formula & symmetry & case & method & theoretical minimum vertical band gap [eV] & measured \\
\hline
hexagonal GaN & - & biaxial ε$_{∥}$ = -0.75%, (0001) plane & HSE06@PBE & 3.247 & unstrained GaN (P63mc): band gap = 3.39 eV (bulk) \\
SiC & P-6m2 & - & r2SCAN & 3.202 & SiC (cubic, F-43m): smallest direct gap = 6.0 eV (300 K) \\
ordered Ga$_{0.5}$Al$_{0.5}$Sb & P$\bar{4}$m2, #115 & biaxial ε$_{∥}$ = +2.4%, (001) plane & r2SCAN & 0.519 & - \\
As$_{2}$CaMg$_{2}$ & P$\bar{3}$m1, #164 & biaxial ε$_{∥}$ = +0.75%, (0001) plane & GW (G₀W₀@PBE) & 2.349 & - \\
cubic CeO$_{2}$ & - & - & PBE0 & 4.509 & smallest direct gap = 3.27 eV (cubic fluorite, powder, UV-vis absorption) \\
ScInAl2N4 & P4mm & on the lattice of ScGaAl2N4 & GW (G₀W₀@PBE) & 1.795 & - \\
Ag$_{2}$HgI$_{4}$ & P$\bar{4}$2m, #111 & - & GFN1-xTB (tight binding) & 3.243 & Ag2HgI4 (I-4): band gap = 2.45 eV (nanostructure, diffuse reflectance) \\
AgBr$_{6}$Cs$_{2}$Y & Fm$\bar{3}$m, #225 & - & HSE06@PBE & 4.938 & - \\
cristobalite-like BO$_{4}$P & - & - & PBEsol & 7.488 & - \\
Rb$_{2}$Te & Fm$\bar{3}$m, #225 & lattice parameters set to Rb$_{2}$Se values & GW (G₀W₀@PBE) & 4.091 & - \\
N$_{2}$SiZn & R$\bar{3}$m, #166 & biaxial ε$_{∥}$ = -1%, (11$\bar{2}$0) plane & mBJ & 4.124 & - \\
INSr$_{2}$ & R$\bar{3}$m, #166 & - & HSE06@PBE & 3.014 & - \\
GeSi3 & P-4m2 & - & GW (G₀W₀@PBE) & 1.101 & - \\
rock-salt MgSe & Fm-3m & - & r2SCAN & 3.443 & MgSe (zinc blende, F-43m): band gap = 4.05 eV (300 K) \\
antifluorite Li$_{2}$Te & - & pressurized to 1.5 GPa & GW (G₀W₀@PBE) & 4.809 & - \\
β-cristobalite SiO2 & I-42d & -4.5% biaxial strain in the (110) plane & LDA & 6.011 & unstrained SiO2 (P42/mnm): optical gap = 8.75 eV (single crystal, 290 K, optical absorption threshold) \\